| Formula | Space group | Case | Functional | Remark | Workfunction [eV] | measured |
|---|---|---|---|---|---|---|
| rhombohedral CuCrSe2 (11-20) surface | No. 160 | 3.6 Å slab | DFT-r2SCAN | - | 5.0 | - |
| face-centered cubic Rh (311) surface | - | 17.1 Å slab | DFT-PBEsol | - | 4.9 | Rh (fcc, Fm-3m): work function = 4.98 eV (298 K) |
| Mo | Im-3m | (110) surface, 19.9 Å film | DFT (LDA) | - | 4.8 | work function = 4.95 eV ((110) face) |
| rhombohedral graphite (C) | R-3m | sheet, 3 layers | DFT-r2SCAN | doubtful | 4.4 | C (graphene, P63/mmc): work function = 4.6 eV (monolayer) |
| orthorhombic MoPt (001) surface | No. 51 | 4.9 Å slab | r2SCAN+rVV10 | - | 5.2 | - |
| cubic MgCuSn (110) surface | No. 216 | 10.9 Å slab | DFT-PBEsol | - | 4.3 | - |
| orthorhombic YHfCoNi (010) surface | No. 26 | 15.4 Å slab | DFT-PBE | - | 3.0 | - |
| tetragonal AuCuBi (100) surface | No. 129 | 6.3 Å slab | DFT-PBE | - | 4.4 | - |
| tetragonal ScTaRuFe (110) surface | No. 99 | 4.4 Å slab | DFT-PBEsol | - | 4.0 | - |
| tetragonal WTiO4 (100) surface | No. 119 | 7.8 Å slab | DFT-r2SCAN | - | 3.7 | - |
| orthorhombic TaVP2 (100) surface | No. 44 | 9.7 Å slab | vdW-DF | - | 4.6 | - |
| marcasite-type NiSb2 (010) surface | - | 15.7 Å slab | DFT-PBEsol | - | 4.5 | - |
| rhombohedral TlSbTe2 (11-20) surface | No. 166 | 11.2 Å slab | DFT-PBE | - | 4.3 | - |
| tetragonal LaPt2Si2 (100) surface | No. 129 | 6.5 Å slab | DFT-PBE | - | 4.0 | - |
| monoclinic TiSnS4 | No. 12 | ultrathin sheet, 3-layer | optB86b-vdW | doubtful | 6.5 | - |
| rock salt YSb (110) surface | No. 225 | 10.8 Å slab | optB88-vdW | - | 3.9 | - |
| tetragonal SrCu2Ge2 (100) surface | No. 139 | 8.4 Å slab | DFT-PBE | - | 3.9 | - |
| fcc Al (110) surface | - | 9.9 Å slab | DFT-PBEsol | - | 4.0 | work function = 4.28 eV (fcc, (110) face) |
| t-Te (10-11) surface | - | 14.8 Å slab | revPBE | - | 5.1 | Te (P3121): work function = 4.65 eV (photoelectric) |
| hexagonal ordered Hf0.5Zr0.5 (11-20) surface | No. 187 | 9.7 Å slab | r2SCAN+rVV10 | - | 3.2 | - |
| α-Ti (0001) surface | No. 194 | 11.5 Å slab | DFT-r2SCAN | - | 4.6 | work function = 4.45 eV ((0001) face) |
| InPb | R-3m | (11-20) surface, 7.0 Å film | RPBE | - | 3.4 | - |
| monoclinic W3Ge2Si4 (010) surface | No. 12 | 9.1 Å slab | DFT (LDA) | - | 4.6 | - |
| Ga3Te2Se | - | Bi substituting for Te (BiTe) (site 4 of 4) in a sheet, site fraction 1/12 | PBEsol+D3 | doubtful: the k-mesh, or the interpolation on it, may be too coarse | 4.9 | - |
| Rh3Si2 | - | (0001) film, about 10 Å thick, with Pt for the outermost Rh | rSCAN | - | 4.9 | - |
| Fe3Ni2 | I4/mmm | (110) surface, 5.3 Å film | DFT-r2SCAN | - | 4.5 | - |
| orthorhombic Y2Ni2Al (100) surface | No. 71 | 8.3 Å slab | DFT-PBEsol | - | 3.6 | - |
| orthorhombic HfZrTiN3 (010) surface | No. 44 | 6.7 Å slab | DFT-PBE | - | 2.4 | - |
| NbO | - | (110) film, about 8 Å thick | DFT-PBE | - | 3.4 | - |
| hexagonal BeTiB (11-20) surface | No. 187 | 9.8 Å slab | DFT-PBEsol | - | 4.3 | - |
| hcp Cu (0001) surface | No. 194 | 16.6 Å slab | DFT (LDA) | - | 5.2 | Cu (phase not stated): work function = 4.48 eV (approximate, surface state affects value, photoelectric threshold) |
| MgBC | P-6m2 | (11-20) surface, 10.0 Å film | PW91 | - | 3.4 | - |